Calculated properties

r2SCAN+rVV10 predicts that Co4Ga3Ge (P4/mmm, no. 123) (uniaxial strain ε = +1% along [110]) has a cell volume per atom of 11.6 Å³/atom.

optB86b-vdW predicts that BaBi2Mn2 (I4/mmm, no. 139) (external pressure of 0.5 GPa) has a cell volume per atom of 27.6 Å³/atom.

MEAM (force field) predicts that Ni4W (I4/m, no. 87) (uniaxial strain ε = -1.2% along [110]) has a cell volume per atom of 11.6 Å³/atom. As measured, unstrained Ni4W (I4/m) has a volume of 11.67 Å³/atom (diffraction).

PET-OMAD-S (machine-learned potential) predicts that Al3Ti2W (P-3m1, no. 164) has a cell volume per atom of 15.4 Å³/atom.

MS0 gives Cs2PtI6 (Fm-3m) a cell volume per atom of 44.2 Å³/atom. In experiments on it, the volume is 38.59 Å³/atom (diffraction).

PBEsol gives ordered RbMg0.5Cd0.5As (P-4m2, no. 115) a cell volume per atom of 28.3 Å³/atom.

LDA gives HfIn6 (Fm-3m, no. 225) a cell volume per atom of 23.7 Å³/atom.

PET-OMat-S (machine-learned potential) predicts that Au2Ge2ScY (P3m1, no. 156) has a cell volume per atom of 20.1 Å³/atom.

HSE03 predicts that Cd2GaLiS4 (I-42m, no. 121) (biaxially strained by +3% in the (001) plane) has a cell volume per atom of 23.3 Å³/atom.

PBEsol+U gives AlGaSe3TeZn (P1, no. 1) a cell volume per atom of 25.0 Å³/atom.

HSE06 gives ordered Sn0.3Si0.7 (I-4m2, no. 119) a cell volume per atom of 23.9 Å³/atom.

rVV10 predicts that Br3Sb (P-1, no. 2) (external pressure of 1 GPa) has a cell volume per atom of 32.3 Å³/atom. When Br3Sb (P212121) at ambient pressure is measured, the volume is 34.39 Å³/atom (diffraction).

PBEsol predicts that AlAsHNa (P63mc, no. 186) (uniaxial strain ε = +2% along [11-20]) has a cell volume per atom of 18.6 Å³/atom.

PBEsol predicts that Rb2InLaI6 (R3) (at 1 GPa) has a cell volume per atom of 43.9 Å³/atom.

PBEsol gives CsYW2O8 (P-3m1) a cell volume per atom of 21.3 Å³/atom.

vdW-DF2 predicts that N2SrZr (R-3m, no. 166) (biaxially strained by +3.6% in the (0001) plane) has a cell volume per atom of 16.5 Å³/atom.

PBEsol predicts that Al2As2InP (Imm2, no. 44) (external pressure of 0.5 GPa) has a cell volume per atom of 23.5 Å³/atom.

HSE06 gives RhSn2 (I4/mcm) (+2% biaxial strain in the (110) plane) a cell volume per atom of 19.9 Å³/atom. Experimentally, unstrained RhSn2 (I4/mcm) has a volume of 19.37 Å³/atom (diffraction).

SCAN predicts that Cl6Cs2S (Fm-3m, no. 225) has a cell volume per atom of 29.9 Å³/atom.

r2SCAN+rVV10 gives ordered Ge0.8Sn0.2S0.2Se0.8 (R3m, no. 160) a cell volume per atom of 23.3 Å³/atom.

PBEsol predicts that ordered BiTa0.5Nb0.5O4 (P2, no. 3) has a cell volume per atom of 13.1 Å³/atom.

r2SCAN gives Ge4TeSeS4 (P1) a cell volume per atom of 34.4 Å³/atom.

HSE03 gives C2SiZr3 (P63/mmc, no. 194) a cell volume per atom of 15.0 Å³/atom.

r2SCAN gives Al2Co4NbTi (Pmm2, no. 25) a cell volume per atom of 12.7 Å³/atom.